DFT results

formula & symmetry & system & method & remark & result & expt. \\
\hline
BaHgSbH & #129 & - & PET-MAD-S 1.6 (machine-learned potential) & - & lowest optical phonon at the zone centre (negative if imaginary) 46.19 cm⁻¹ & - \\
CsK2Cu3As2 & R-3m & - & PET-OMat-S (machine-learned potential) & - & energy of formation -0.32 eV/atom & - \\
Mg$_3$Ta$_2$NbN$_6$ & #12 & - & TM & doubtful: it includes the strain energy of another functional's geometry & energy of formation -1.17 eV/atom & - \\
TiRuPtCu & #47 & - & HISS & - & calculated band gap 0.00 eV & - \\
NiAl$_2$S$_4$ & #12 & - & r²SCAN+rVV10 & - & volume 19.4 Å³/atom & - \\
CaCd$_2$Sb$_2$ & #164 & pressurized to 8 GPa & r2SCAN meta-GGA & doubtful & static permittivity 18.3 & - \\
La$_2$Hf$_2$O$_7$ & #12 & - & r2SCAN meta-GGA & - & mean distance from the Hf site to its 4 nearest neighbours 1.977 Å & - \\
Hf$_2$AlN MAX phase & #194 & - & MACE-MPA-0 (machine-learned potential) & - & volume 15.7 Å³/atom & - \\
MnFeGa$_2$ & #225 & - & PET-OMat-S (machine-learned potential) & - & lowest optical phonon at the zone centre (negative if imaginary) 162.0 cm⁻¹ & - \\
2H-AgInO$_2$ & - & - & MACE-MPA-0 (machine-learned potential) & - & volume 15.6 Å³/atom & AgInO2 (R-3m): volume 14.63 Å³/atom (diffraction) \\
Mn$_2$CoSn & #216 & +1.2% uniaxial deformation along [111] & DFT (PBEsol) & doubtful; without LO-TO splitting & top optical phonon 245 cm-1 & - \\
wurtzite CdTe & #186 & -1% uniaxial deformation along [0001] & CHGNet 0.3.0 (machine-learned potential) & - & energy relative to the unstrained cell 0.206 meV/atom; uniaxial stress, positive in tension -0.175 GPa & - \\
CoSi & #62 & +1% uniaxial deformation along [010] & r2SCAN meta-GGA & - & volume 11.4 Å³/atom & - \\
Ag3Co4Si4 & I-43m & - & DFT (PBEsol) & - & lowest optical phonon at the zone centre (negative if imaginary) -45.86 cm⁻¹ & - \\
WTiGeSi$_3$ & #123 & - & r2SCAN meta-GGA & - & density 7.624 g/cm³; mean distance to the nearest neighbour 2.636 Å; lattice constant a 3.219 Å; lattice constant c 16.33 Å; mean distance from the Ti site to its 10 nearest neighbours 2.700 Å & - \\
Sc$_4$ZrO$_4$ & #87 & - & OFR2 & - & density of states within about 0.2 eV of the Fermi level 0.449 states/eV per atom & - \\